Simulation summary

Calculations on AlScLaN$_{3}$ (I4mm) with PBE yield a calculated band gap E$_{g}$ of 0.40 eV. With HSE06, we obtain for Cu3PS4 (Pc) a calculated band gap E$_{g}$ of 0.00 eV. Calculations on Zr$_{2}$Hf$_{5}$C$_{7}$ (I4/mmm) ((001)-plane biaxial strain: -1%) with PET-OMAD-S (machine-learned potential) yield a volume of 12.2 A^3/atom. With revPBE+D3(BJ), we obtain for GaB$_{3}$P$_{4}$ (P$\bar{4}$3m) an average electron effective mass of 0.22 m₀. Calculations on NbAs (niobium arsenide) (I4$_{1}$md) with r²SCAN (remark: doubtful) yield a C$_{44}$ of 80.48 GPa, a ν$_{VRH}$ of 0.274, a speed of sound (longitudinal, polycrystalline) of 6.090 km/s, a S-wave velocity of the polycrystalline material of 3.400 km/s and a Debye temperature (elastic) of 433.3 K. Experiment gives it a Debye temperature of 450 K (Weyl semimetal phase, single crystal, calorimetric, thermal relaxation calorimetry). With PBEsol, we obtain for GaBa$_{2}$SbO$_{6}$ (P4/mmm) (lattice parameters set to Ba$_{2}$InSbO$_{6}$ values) (remark: doubtful) an average DOS within approximately ±0.2 eV of the Fermi level of 0.035 states/eV per atom. Calculations on alpha-pentatantalum trisilicide (I4/mcm) ((001)-plane biaxial strain: +0.8%) with PET-OMat-S (machine-learned potential) yield a strain energy of 2.514 meV per atom and a direction-averaged in-plane stress σ$_{ip}$ (positive for tension) of 3.159 GPa. With PBE, we obtain for RuCrN2 (P3m1) (on the lattice of RuWN2) a net magnetic moment μ of 0.39 μB/atom. With PBE, we obtain for TiSnPb$_{2}$O$_{6}$ (P4mm) a calculated band gap E$_{g}$ of 1.11 eV. With PBE, we obtain for Sn$_{3}$As$_{2}$ (Pn$\bar{3}$m) (P = 1.5 GPa) (remark: doubtful: the k-mesh, or the interpolation on it, may be too coarse) an average DOS within approximately ±0.2 eV of the Fermi level of 0.293 states/eV per atom. With PBE, we obtain for Ni$_{4}$PtFe$_{3}$ (R$\bar{3}$m) (remark: doubtful: it includes the strain energy of another functional's geometry) a formation energy of -0.04 eV atom⁻¹. Calculations on CaMnO3 (Pnma) (spins ferromagnetic) with r²SCAN yield a largest local spin magnetic moment μ$_{spin}$ of 2.784 μ_B. As measured, CaMnO3 (perovskite, Pnma) has an ordered moment of 2.7 μB (for Mn, 97% of Mn as Mn4+).